DFT results

Ni2TiSi2 [#139], neutral interstitial carbon (C_i), simulation box of 25 atoms by r²SCAN → electronic density of states near the Fermi level (within about 0.4 eV) 0.564 states/eV per atom
MnTa5 [#65] by r²SCAN → electronic density of states near the Fermi level (within about 0.4 eV) 0.944 states/eV per atom
HMnCl3 [#2], sheet, 2-layer stack by HISS (remark: not the ground state) → ionization potential 8.08 eV
Ca2BN2Cl [#62] by r²SCAN → calculated band gap 3.86 eV [experiment: band gap = 3.99 eV (powder, diffuse reflectance)]
RbTlAu2I4 [I222], (010) surface, 12.8 Å film by r²SCAN → specific surface energy 0.09 J/m2
Pd2ZrO6 [#162], iridium atom occupying a palladium lattice site (Ir_Pd), on 1 of 6 sublattice sites by mBEEF (remark: doubtful: it includes the strain energy of another functional's geometry) → substitutional energy 0.13 eV
Ti2PdCu2 [P4/nmm], (110) surface, 9.0 Å film by HSEsol → calculated band gap 0.00 eV
GaF3 [Cmcm] by PBEsol → calculated largest spacing between adjacent energy levels near the Fermi level 5.015 eV, calculated energy of the lowest unoccupied state relative to the highest occupied state 5.015 eV [experiment: GaF3 (rhombohedral, R-3c): band gap = 9.6 eV]
Zn2Rh3Zr(10-10) surface [#164], 7.5 Å thick film by HSE06 → electronic density of states near the Fermi level (within about 0.2 eV) 0.310 states/eV per atom
HfTi3O8 [Immm], F substituting for O (site 2 of 3), 1 in 32 by r²SCAN → lattice parameter along the a axis 6.068 angstrom, unit-cell edge length b 6.542 angstrom, cell parameter along the c axis 6.659 angstrom, ⟨d_NN⟩ (dopant site, 3-fold coordination) 2.177 angstrom, relative change in volume per atom 0.700 %
InTl4Br5 [#87] by SCAN+rVV10 (remark: doubtful: it includes the strain energy of another functional's geometry) → ΔH_f -0.97 eV atom⁻¹
SnPbMgS3 [#156], neutral missing lead atom (v_Pb), simulation box of 24 atoms by r2SCANh → calculated largest spacing between adjacent energy levels near the Fermi level 1.030 eV, calculated energy of the lowest unoccupied state relative to the highest occupied state 1.030 eV
BSF [#11], neutral missing fluorine atom (v_F), simulation box of 24 atoms by r2SCAN+D3(BJ) → average outward breathing displacement of the defect's nearest neighbours 0.114 angstrom, largest host-atom relaxation distance 0.115 angstrom
Ir4Cu3O12 [Im-3], Mn substituting for Cu, 1 in 6 by PBEsol → net spin magnetic moment per cell 1.575 μ_B, largest on-site spin moment 3.179 μ_B
delafossite CuInO2 [R-3m], Nb substituting for In, 25% Nb by DSH (remark: doubtful: the moment doesn't fit the electron count, so bands are partly filled on this k-mesh) → net spin magnetic moment per cell 1.778 μ_B, largest on-site spin moment 1.141 μ_B
Au2Pt7Sr3 [#12], indium atom occupying a gold lattice site (In_Au), on 1 of 6 sublattice sites by r2SCAN+SOC (remark: doubtful: it includes the strain energy of another functional's geometry) → substitutional energy -0.37 eV
Ba2C2Cl [#15] by r²SCAN → cell volume per atom 26.5 Å3/atom
Mg5S4Se [#139] by evGW0@r2SCAN → calculated largest spacing between adjacent energy levels near the Fermi level 4.171 eV, calculated energy of the lowest unoccupied state relative to the highest occupied state 4.171 eV
Pd8Ta [#139] by PET-MAD-S 1.6 (machine-learned potential) → C44 80.82 GPa, Poisson's ratio (Hill) 0.337, longitudinal wave velocity of the polycrystalline aggregate 4.456 km/s, polycrystalline shear wave velocity 2.208 km/s, θ_D from elastic constants 298.3 K
LaBa2O3, (001) film, ≈12-Å-thick layer, indices in the ordered crystal's lattice basis by BLYP → electronic density of states near the Fermi level (within about 0.2 eV) 0.313 states/eV per atom
CaFAt [#129], sheet, 2-layer stack by HSEsol → calculated band gap 3.92 eV
Ni5PdFe4 [#47] by r²SCAN → ΔH_f -0.09 eV atom⁻¹
Zn5Sc4Ca(110) surface [#123], 7.1 Å thick film by HSE06 → workfunction 3.78 eV
ReWS4 [#2] by rVV10 (remark: without LO-TO splitting) → maximum zone-center phonon frequency (no LO-TO splitting) 425 1/cm
Ga4AuPd3Sr2 [#115], lithium atom occupying a gallium lattice site (Li_Ga) (site 1 of 3), on 1 of 16 sublattice sites by MACE-MPA-0 (machine-learned potential) → substitutional energy 0.24 eV
Zr2RhAu6 [C2/m] by PBEsol → ΔH_f -0.48 eV atom⁻¹
Al5Zn2Ba [#71] by PBEsol → ΔH_f -0.16 eV atom⁻¹
CdAg2GeS4(100) surface [#121], 11.2 Å thick film by r²SCAN → calculated direct band gap 1.538 eV [experiment: bulk CdAg2GeS4 (Pna21): optical gap = 2.32 eV (at an unstated temperature, by diffuse reflectance spectroscopy)]
Ge9C [#160], aluminum atom occupying a germanium lattice site (Al_Ge) (site 8 of 9), on 1 of 36 sublattice sites by r²SCAN → substitutional energy 0.05 eV
Na16Ba6N [Im-3m], neutral Ba interstitial, 46-atom cell, from the pure elements by MACE-MPA-0 (machine-learned potential) (remark: doubtful: a label or description may not fit the structure that was computed) → E_form 0.94 eV
ZrWMo2S8 [P3m1], neutral S vacancy (site 4 of 8), 36-atom cell by r2SCAN+rVV10 → average outward breathing displacement of the defect's nearest neighbours 0.029 angstrom, largest host-atom relaxation distance 0.124 angstrom
HgCdTe2, zinc atom occupying a mercury lattice site (Zn_Hg) in a sheet, on 1 of 8 sublattice sites by HSEsol → conduction band minimum below the vacuum level 3.67 eV